Simulation summary

compound, symmetry, system, experimental value, method, remark, result
Cs4TlCl5, I4, -, -, HSE06, -, energy of formation -1.9 eV per atom
K2NaZnF6, -, "thin film exposing the (110) face, t ≈ 9 Å, outermost F atoms replaced with Cl", -, BEEF-vdW, -, density of states within about 0.2 eV of the Fermi level 0.122 states/eV per atom
tetragonal AlBAs2 (100), P-4m2, t_film = 16.4 Å, -, PET-OMat-S (machine-learned potential), -, surface energy 0.7 J/m²
V7Ge, I4/mmm, -, -, vdW-DF2, -, density of states within about 0.2 eV of the Fermi level 1.454 states/eV per atom
rhombohedral Nb2Cr3Al, R-3m, "Cd replacing Al (CdAl), site fraction 1/4", -, HSE06, -, substitution energy 2.8 eV
tetragonal Pd5Ni2, I4/mmm, -, -, MEAM (force field), -, lowest optical phonon at the zone centre (negative if imaginary) 63.65 cm⁻¹
InGa4Al3P8, P-42m, -, -, r2SCAN, -, lattice constant a 5.519 Å; lattice constant c 11.04 Å
hexagonal CaAuAl, P-62m, -, -, PBEsol, -, volume 21 Å³ per atom
Sc3Mn2IrSnGe2, Amm2, -, -, BLYP, doubtful: it includes the strain energy of another functional's geometry, energy of formation -0.5 eV per atom
rhombohedral Ta4Ti3C7, R3m, "Hf replacing Ti (HfTi) (site 2 of 3), with 16.7% hafnium", -, r2SCAN, -, density of states within about 0.4 eV of the Fermi level 0.272 states/eV per atom
In2Si2TeS5, -, 2D form, -, PET-OMAD-S (machine-learned potential), doubtful: the cell and its end members may not have kept one structure, energy of mixing from InSiTe3 and InSiS3 as such sheets 10.77 meV/atom
orthorhombic beryllium silicon nitride, -, "Bi replacing Si (BiSi), site fraction 1/16", -, vdW-DF2, -, net spin moment of the cell 0.999 μB; largest spin moment on one atom 0.170 μB
trigonal Ca2OCl2, P-3m1, -, -, HISS, -, theoretical band gap 6.6 eV
rhombohedral CuFeSb, R-3m, -, "CuFeSb (P4/nmm): ordered moment = 1.5 μB (for Fe, neutron powder diffraction)", HSE12, -, density of states within about 0.4 eV of the Fermi level 0.293 states/eV per atom; spin polarisation near the Fermi level -16.42 %; largest spin moment on one atom 3.078 μB
triclinic Ag4In2B2PSe7, P1, dopants far apart, -, r2SCAN-L, doubtful: it includes the strain energy of another functional's geometry, interaction energy of the pair (negative for attraction) -0.036 eV
monoclinic In2GaSb3 (001), C2/m, t_film = 16.8 Å, -, HSE06, doubtful: it includes the strain energy of another functional's geometry, surface energy 0.2 J/m²
MoSi2-type OsAl2 (001), -, t_film = 12.4 Å, -, PBEsol, -, work function 3.2 eV
monoclinic Y2C3N6, C2/m, "Ag replacing Y (AgY), site fraction 1/6", -, HSE06, doubtful: it includes the strain energy of another functional's geometry, substitution energy 10.3 eV
trigonal ordered Ge0.5625Si0.4375, P3m1, -, -, r2SCAN, -, lattice constant a 3.924 Å; lattice constant c 25.78 Å
SrAgIn, P-62m, -, -, HSE06, -, theoretical band gap 0.0 eV
monoclinic Y6TaNbO14, C2, -, -, RS-DDH, -, theoretical band gap 5.1 eV
tetragonal MgHg2Zn2Se5 (100), I-4m2, t_film = 6.2 Å, -, HSE06, -, mean distance to the nearest neighbour 2.509 Å; distance between the film's outermost nuclei 4.719 Å; shortest distance between two atoms 2.429 Å
VAu6Cu, Pmmm, "neutral V-on-Cu antisite, 32-atom cell, from the pure elements", -, N12, doubtful: it includes the strain energy of another functional's geometry, defect formation energy 1.0 eV
rhombohedral Au3Sb2, R-3m, "Ga replacing Sb (GaSb), site fraction 1/14", -, r2SCAN+SOC, -, density of states within about 0.4 eV of the Fermi level 0.429 states/eV per atom